With HSE06@PBE, we obtain for a sheet of HfSSe in Cm, monoclinic (2L) a theoretical minimum direct band gap of 1.619 eV. When BN (hexagonal (layered), P63/mmc) is measured, the smallest direct gap is 6.42 eV (film, 300 K, photocurrent excitation spectroscopy). Calculations on the wurtzite boron nitride (11-20) surface (6.4 Å thick) with HSE06@PBE yield a theoretical minimum direct band gap of 5.495 eV. With HSE06@PBE, we obtain for a sheet of Ge2CO2 in I-4m2, tetragonal (2L) a theoretical minimum direct band gap of 2.905 eV. Experiment gives bulk As2Te3 (monoclinic, C2/m) a band gap of 1.0 eV (0 K). Calculations on a sheet of α-arsenic tritelluride (1 monolayer) with HSE06@PBE yield a theoretical minimum direct band gap of 1.192 eV. Calculations on the PbSnSSe (11-20) surface in R3m, rhombohedral (4.3 Å thick) with HSE06@PBE yield a theoretical minimum direct band gap of 2.095 eV. With HSE, we obtain for the zirconium(IV) sulfide (100) surface in Pca21, orthorhombic (12.8 Å thick) a theoretical minimum direct band gap of 2.179 eV. With GGA-PBE, we obtain for the LiBSe2 (11-20) surface in P3m1, trigonal (8.8 Å thick) a theoretical minimum direct band gap of 1.283 eV. Calculations on pyrite-type magnesium ditelluride in Pa-3, cubic with revPBE+D3(BJ) yield a theoretical minimum direct band gap of 1.133 eV. Calculations on Pb3SSeTe in P3m1, trigonal with GGA-PBEsol yield a theoretical minimum direct band gap of 0.355 eV. Calculations on the (100) surface of HfZrO4 in Pmmn (5.4 Å film) with HSE06@PBE yield a theoretical minimum direct band gap of 4.327 eV. With HSE06@PBE, we obtain for the Na4ZrCO6 (100) surface in C2, monoclinic (9.3 Å thick) a theoretical minimum direct band gap of 4.524 eV. Calculations on the (100) surface of Ag2AlGaAs2I2 in C2 (12.3 Å film) with HSE06@PBE yield a theoretical minimum direct band gap of 1.653 eV.